Q: What does HSE give for ordered Sn$_{0.5}$Ge$_{0.5}$Se$_{0.5}$Te$_{0.5}$ (R3m, rhombohedral) (remark: doubtful: it includes the strain energy of another functional's geometry)?
A: The enthalpy of formation is -0.20 eV/atom.

Task: estimate the r²SCAN result for Tl$_2$LaAcTe$_3$Se (C2/m, monoclinic) (+0.5% biaxial strain in the (001) plane).
Answer: volume 38.4 Å³ per atom

Q: What does r²SCAN give for GaBN$_2$ (P3m1, trigonal)?
A: The volume is 8.8 Å³ per atom.

Task: estimate the MACE-MPA-0 (machine-learned potential) result for KAgMnCl6 (P312).
Answer: enthalpy of formation -1.16 eV/atom

Task: estimate the r²SCAN result for RbGeTe2 (I4/mcm).
Answer: ρ 4.912 g/cm3, avg. NN distance r$_{NN}$ 2.954 angstrom, cell parameter a 8.881 angstrom, lattice constant c 7.085 angstrom and average nearest-neighbor distance at the 4-coordinate Ge site 2.758 angstrom

Q: What does r²SCAN give for ZrV$_2$S$_4$ (zirconium vanadium sulfide) (Cm, monoclinic)?
A: The enthalpy of formation is -1.52 eV/atom.

Task: estimate the PBEsol+SOC result for Mn$_2$CoGe (manganese cobalt germanide) (F-43m, cubic) (remark: doubtful: the result may owe much to the strain of another method's geometry).
Answer: D(E) averaged from about 0.2 eV below to about 0.2 eV above E$_F$ 1.083 states/eV per atom, maximum local spin moment 3.148 μB and highest atom-resolved orbital moment m$_L$ in absolute value 0.055 μB

Q: What does N12 give for BaCaPb intermetallic (P4/nmm, tetragonal) (remark: without LO-TO splitting)?
A: The highest Γ-point phonon frequency is 182 cm^-1.

Q: What does r²SCAN give for HfZr$_2$SrBa$_2$O$_9$ (P-3m1, trigonal)?
A: The electron effective mass m* is 0.51 mₑ.

Q: What does HSE give for Ba$_2$LaNbO$_6$ (barium lanthanum niobium oxide) (C2/m, monoclinic)?
A: The minimum distance from Ba to its nearest neighbors is 2.687 angstrom and the maximum first-shell Ba–neighbour separation r$_{max}$ is 2.814 angstrom.

Q: What does PET-OMat-S (machine-learned potential) give for Co4Pd4Pt5 (I4/m)?
A: The elastic stiffness coefficient c$_{44}$ is 104.0 GPa, the Poisson's ratio (Hill) is 0.314, the longitudinal wave speed c$_L$ in a polycrystal is 4.379 km s⁻¹, the speed of sound (shear waves, polycrystal) is 2.281 km s⁻¹ and the θ$_D$^el is 313.5 K.

Task: estimate the PET-OMat-S (machine-learned potential) result for Cd$_3$SnHgSe$_5$ (cadmium tin mercury selenide) (R3m, rhombohedral) (remark: without LO-TO splitting).
Answer: highest Γ-point phonon frequency 157 cm^-1

Q: What does r²SCAN give for SnCaTeO$_6$ (P312, trigonal) (+1% uniaxial strain along [1-100])?
A: The volume is 13.5 Å³ per atom.

Task: estimate the SevenNet-0 (machine-learned potential) result for BAl$_2$Sb$_2$As (P3m1, trigonal).
Answer: G$_{Hill}$ 18.39 GPa, polycrystalline Young's modulus (Hill) 50.12 GPa, elastic stiffness coefficient c$_{11}$ 76.11 GPa, elastic stiffness coefficient c$_{12}$ 42.80 GPa, elastic stiffness coefficient c$_{13}$ 49.77 GPa and elastic stiffness coefficient c$_{33}$ 134.3 GPa

Task: estimate the r²SCAN result for Cd3Zn3S2Se4 (Pm) (+1.6% biaxial strain in the (001) plane).
Answer: electron effective mass m* 0.12 mₑ

Task: estimate the r2SCAN+rVV10 result for ZrV$_2$C$_2$ (zirconium vanadium carbide) (Immm, orthorhombic) (remark: doubtful: it includes the strain energy of another functional's geometry).
Answer: enthalpy of formation -0.78 eV/atom

Task: estimate the r²SCAN result for Zr$_8$OsRu intermetallic (P-1, triclinic) (-0.8% uniaxial strain along [001]).
Answer: cell parameter a 5.848 angstrom, b-axis length 5.848 angstrom, lattice constant c 6.569 angstrom, ρ 8.192 g/cm3, avg. NN distance r$_{NN}$ 2.821 angstrom and minimum distance from Os to its nearest neighbors 2.818 angstrom

Q: What does r²SCAN give for 87R-silicon carbide (+1.6% biaxial strain in the (0001) plane)?
A: The volume is 10.6 Å³ per atom.
In the lab, unstrained SiC (R3m) shows a volume of 10.34 Å³/atom (diffraction).

Q: What does GGA-PBEsol give for Mn$_4$N (tetramanganese nitride) (Pm-3m, cubic) (+3% biaxial strain in the (110) plane, other dimensions held) (remark: doubtful)?
A: The avg. NN distance r$_{NN}$ is 2.025 angstrom, the minimum distance from Mn to its nearest neighbors is 1.872 angstrom and the maximum first-shell Mn–neighbour separation r$_{max}$ is 2.687 angstrom.

Task: estimate the GGA-PBEsol result for ordered AlAs$_{0.75}$Sb$_{0.25}$ (I-42m, tetragonal).
Answer: volume 24.4 Å³ per atom

Q: What does r²SCAN give for Fe6InSi (R-3m) (no spin) (remark: doubtful: it includes the strain energy of another functional's geometry)?
A: The ΔE relative to the FM-initialized calculation is 773.7 meV per Fe atom.

Task: estimate the HSEsol result for Sr$_2$AuSn intermetallic (Amm2, orthorhombic).
Answer: speed of sound (shear waves, polycrystal) 1.680 km s⁻¹ and θ$_D$^el 175.4 K

Q: What does r2SCAN+rVV10 give for calcite-type ferric borate (+2% uniaxial strain along [0001])?
A: The maximum local spin moment is 4.112 μB.
Measurements on unstrained FeBO3 (R-3c) find an ordered moment of 4.7 μB (for Fe, at 77 K).

Task: estimate the r²SCAN result for GaKGeO$_4$ (I-4, tetragonal) (-3% uniaxial strain along [110]).
Answer: lattice constant c 22.97 angstrom, ρ 3.569 g/cm3, avg. NN distance r$_{NN}$ 1.876 angstrom, minimum distance from Ge to its nearest neighbors 1.719 angstrom, maximum first-shell Ge–neighbour separation r$_{max}$ 1.803 angstrom and strain averaged over the two transverse directions 1.132 %

Q: What does GGA-PBEsol give for Hg4LaZn (Pmma)?
A: The D(E) averaged from about 0.4 eV below to about 0.4 eV above E$_F$ is 0.419 states/eV per atom.

Task: estimate the r²SCAN result for ZnPb$_2$SeTe$_2$ (I4/mmm, tetragonal).
Answer: enthalpy of formation -0.40 eV/atom

Q: What does MACE-MPA-0 (machine-learned potential) give for Be3Hg3SeTe5 (P3m1)?
A: The enthalpy of formation is -0.21 eV/atom.

Q: What does AK13 give for TaAs$_2$ (tantalum diarsenide) (C2/m, monoclinic) (+0.75% shear strain between [010] and [001])?
A: The 589 nm reflectivity is 47.60 %, the optical constant n at 589 nm is 4.700, the extinction coefficient at 589 nm is 1.840, the optical constant n at 193 nm is 1.702 and the extinction coefficient at 193 nm is 2.761.

Q: What does r²SCAN give for MnIr$_4$CuAl$_2$ intermetallic (P4/mmm, tetragonal)?
A: The D(E) averaged from about 0.4 eV below to about 0.4 eV above E$_F$ is 0.594 states/eV per atom and the maximum local spin moment is 3.629 μB.

Task: estimate the HSE result for LiSnCl$_3$ (lithium tin trichloride) (Pm, monoclinic).
Answer: enthalpy of formation -1.37 eV/atom

Task: estimate the BEEF-vdW result for Co$_6$PtGe$_4$ (cobalt platinum germanide) (P3m1, trigonal).
Answer: calculated band-gap energy 0.00 eV

Q: What does GGA-PBEsol give for ordered Sn$_{0.5}$Ge$_{0.25}$Si$_{0.25}$O$_2$ (I-4, tetragonal)?
A: The enthalpy of formation is -1.92 eV/atom.